formula  space group  method  double refraction  refractive index  experimental value
NaSiBO4  R3c  r²SCAN, of the electrons alone, at long wavelengths  0.000  1.470  NaSiBO4 (isometric): refractive index 1.572 (at 589 nm)
Nb2Pt2GaAl  P-4m2  HSE06, of the electrons alone, at long wavelengths  0.013  4.590  -
ScOBr  Pmmn  r²SCAN, of the electrons alone  0.214  1.943  -
MgZn<sub>2</sub>As<sub>2</sub>  No. 164  HSE06, of the electrons alone, at long wavelengths  0.000  3.500  -
BiHgSbS4  Cm  r²SCAN, of the electrons alone  0.503  2.984  -
NaBe<sub>4</sub>P<sub>3</sub>  No. 63  r²SCAN, of the electrons alone, at long wavelengths  0.045  2.885  -
Na3(BF4)F2  I-4  r²SCAN, of the electrons alone, at long wavelengths  0.000  1.337  -
SrThBr<sub>6</sub>  No. 51  r²SCAN, of the electrons alone  0.140  2.038  -
InGaI<sub>2</sub>  No. 38  r²SCAN, of the electrons alone, at long wavelengths  0.150  3.039  -
K<sub>11</sub>Na<sub>10</sub>Cl<sub>21</sub>  No. 44  r²SCAN, of the electrons alone, at long wavelengths  0.002  1.533  -
KSr<sub>2</sub>NF<sub>2</sub>  No. 164  r²SCAN, of the electrons alone  0.206  1.851  -
Hg<sub>2</sub>SO<sub>4</sub>  No. 5  HSE06, of the electrons alone, at long wavelengths  0.421  1.823  Hg2SO4 (P2/c): refractive index 2.21 (at 589 nm, greatest principal value)
InAl(BO3)2  R-3  HSE06, of the electrons alone, at long wavelengths  0.083  1.785  -
LiSnN  No. 186  r²SCAN, of the electrons alone, at long wavelengths  0.668  2.920  -
BiAsO<sub>3</sub>  No. 14  HSE06+D3, of the electrons alone, at long wavelengths  0.200  2.131  -
TlAsSe2  R-3m, no. 166  r²SCAN, of the electrons alone, at long wavelengths  0.010  4.890  -
Rb<sub>2</sub>AgBiBr<sub>6</sub>  No. 87  r²SCAN, of the electrons alone  0.023  2.089  -
tetragonal TlInSe<sub>2</sub>  No. 140  r²SCAN, of the electrons alone  0.151  2.905  refractive index 3.26 (at 1150 nm, along c, Sellmeier fit to earlier ellipsometry data)
CaMg<sub>5</sub>Sb<sub>4</sub>  No. 164  r²SCAN, of the electrons alone  0.113  3.154  -
BiGaSe3  C2/m  r²SCAN, of the electrons alone, at long wavelengths  0.124  3.350  -
BaGa<sub>2</sub>Se<sub>4</sub>  No. 66  r²SCAN, of the electrons alone, at long wavelengths  0.260  2.346  -
TaO2I  Cmcm  r²SCAN, of the electrons alone, at long wavelengths  0.537  2.350  -
KLu<sub>2</sub>F<sub>7</sub>  No. 65  r²SCAN, of the electrons alone, at long wavelengths  0.015  1.458  -
WOBr3  P-1  r²SCAN, of the electrons alone, at long wavelengths  0.623  2.501  -